compound  symmetry  system  functional  remark  atomic volume [Å^3/atom]  measured
NiMoP2  P63/mmc  -  DFT-HSE06  -  13.1  -
Cu3 Si1  No. 25  -  DFT-HSE06  -  12.1  -
Mg1 O1 Sr3  No. 221  -  DFT-r2SCAN  -  29.9  -
CsCl2  I4/mmm  -  DFT-PBEsol  -  37.6  -
Co1 Mn1  No. 221  -  HSEsol  doubtful  12.8  -
Ba2 Ca1 Sb2  No. 164  -  DFT-PBEsol  -  39.5  -
M-YTaO4  C2/c  at 3 GPa  DFT-r2SCAN  -  12.0  YTaO4 (P2/c) at ambient pressure: volume 12.21 Å³/atom (diffraction)
Cu1 Mg2 O4 Zn1  No. 25  -  rVV10  -  11.3  -
Ru2 Si1 Ta1  No. 123  -  DFT-r2SCAN  -  14.0  -
Ag1 Al2 Cu1  No. 186  -  LAK  -  16.1  -
Ag1 Al1 S4 Zn2  No. 121  -  r²SCAN+D4  -  20.1  -
In2 N4 Sc1 Y1  No. 99  -  TM  -  12.9  -
Mo2 N4 Ta1 W1  No. 38  -  PET-OMat-S (machine-learned potential)  -  10.4  -
K3 La3 S3 Se1 Te2  No. 8  -  DFT-PBEsol  -  31.7  -
Cu2ZnSnS4  I-4  +2.4% biaxial strain in the (001) plane  PET-OMAD-S (machine-learned potential)  -  19.7  unstrained Cu2ZnSnS4 (I-4): volume 20.02 Å³/atom (293 K, diffraction)
Ta2AlGaB2  Pm  -  DFT-HSE06  -  12.5  -
Si2SnGe  Cc  +2% uniaxial strain along [001]  DFT-PBEsol  -  24.1  -
B2 RhAl  No. 221  -  rVV10  -  13.8  -
As1 Cu1 Ga2 S2  No. 119  uniaxial strain ∥ [100]: -1%  PET-MAD-S 1.6+D3(BJ) (machine-learned potential)  -  19.7  -
Mo1 O4 Zn1  No. 14  -1% biaxial strain parallel to (001)  DFT-r2SCAN  -  25.9  unstrained Mo1 O4 Zn1 (P-1): volume 14.27 Å³/atom (diffraction)
Co5 Mn1 Pt2  No. 139  -  DFT-PBEsol  -  11.9  -
Hf2LiIn  P4/mmm  -  rSCAN  -  19.6  -
Pb3 S4 Sn1  No. 166  -1.2% biaxial strain parallel to (0001)  DFT-r2SCAN  -  25.8  -
Au1 Ca2 Cu1 P2  No. 187  -1% biaxial strain parallel to (10-10)  DFT-HSE06  -  19.6  -